Simulation summary

Compound & Symmetry & Case & Functional & Remark & Result & expt. \\
\hline
mercury indium selenide & P-42m & temperature: 600, bands: hse06, carriers: holes, doping: 19 & perturbation theory (r2SCAN) & - & high-frequency dielectric constant ε∞ used in the AMSET calculation 7.7 & - \\
ZrPbSi2Se6 & P312 & - & r2SCAN+rVV10 & - & enthalpy of formation -0.81 eV per atom & - \\
pyrite platinum diphosphide & - & - & Boltzmann transport at a constant relaxation time (r2SCAN's bands fitted to HSE06's, with spin-orbit coupling) & - & doping-optimized n-type power factor at 600 K for a 10 fs scattering time 61.2 μW/(cm K²); doping-optimised n-type power factor along the most favourable axis at 600 K for a 10 fs scattering time 61.2 μW/(cm K²); peak thermoelectric power factor (PF) for holes at 600 K with a constant relaxation time of 10 fs 72.0 μW/(cm K²); doping-optimized p-type power factor along the most favorable axis at 600 K for a 10 fs scattering time 72.0 μW/(cm K²); electron conductivity effective mass at n = 10²¹ cm⁻³ and 600 K 1.19 m₀; CRTA Seebeck coefficient α at an n-type doping level of 10²¹ cm⁻³ and 600 K -161 uV/K & - \\
NaMoF4 & P21/c & - & r²SCAN & - & D_calc 3.96 g/cc; decomposition energy (negative if stable) 14 meV/atom; atomisation energy per atom 4.45 eV per atom & - \\
InMg2SbTe2 & P3m1 & carriers: holes & HSE06 with spin-orbit coupling where it matters, averaged at 300 K, over all directions & - & average effective mass of holes with the HSE06 hybrid functional 0.22 m₀ & - \\
RbVWO6 & Cc & - & r²SCAN & - & electronic dielectric permittivity εel (r2SCAN meta-GGA) 4.81 & - \\
HfAg2O3 & R3c & temperature: 900, bands: hse06, carriers: electrons, doping: 19 & phonons at Γ and the response to a field (r2SCAN) & - & static relative permittivity supplied to AMSET 10.9; effective polar-mode energy Epo 57 meV & - \\
RhCoZnO4(001) surface & Imma & no spin & r²SCAN & may be polar & E_surf 1.99 J/m² & - \\
PbTl6Br8 & R-3 & - & HSE & - & calculated VBM–CBM gap 3.62 eV & - \\
Hg2WO4 & P21/c & - & r²SCAN & - & calculated Kane energy at the minimum direct band gap 0.37 eV & - \\
Co5FeW3Ti3CaNa2As9 & Cm & - & r²SCAN & - & bulk elastic modulus 102 GPa & - \\
SnKSb & P6_3mc & - & HSE & - & average volume per atom 36.9 Å3/atom & volume = 35.89 Å³/atom (diffraction) \\
MgSn(BO3)2 & R-3 & (01-12) surface & r²SCAN & - & E_surf 1.11 J/m² & - \\
ordered TbNi3Ga0.5Al4.5 & P6/mmm & - & phonons alone in r2SCAN, at 300 K & - & mean free path of conduction electrons at 300 K with the r2SCAN meta-GGA 12.3 nm & - \\
Sn2Ba6NBr & I4/m & - & HSE & - & calculated VBM–CBM gap 0.50 eV & - \\
Si2S3 & R-3 & bands: hse06, direction: fastest, kelvin: 300, field: 20, length: 50 & ensemble Monte Carlo (on r2SCAN's valleys corrected by HSE06) & - & Monte Carlo electron mobility along the field 41 cm² V⁻¹ s⁻¹ & - \\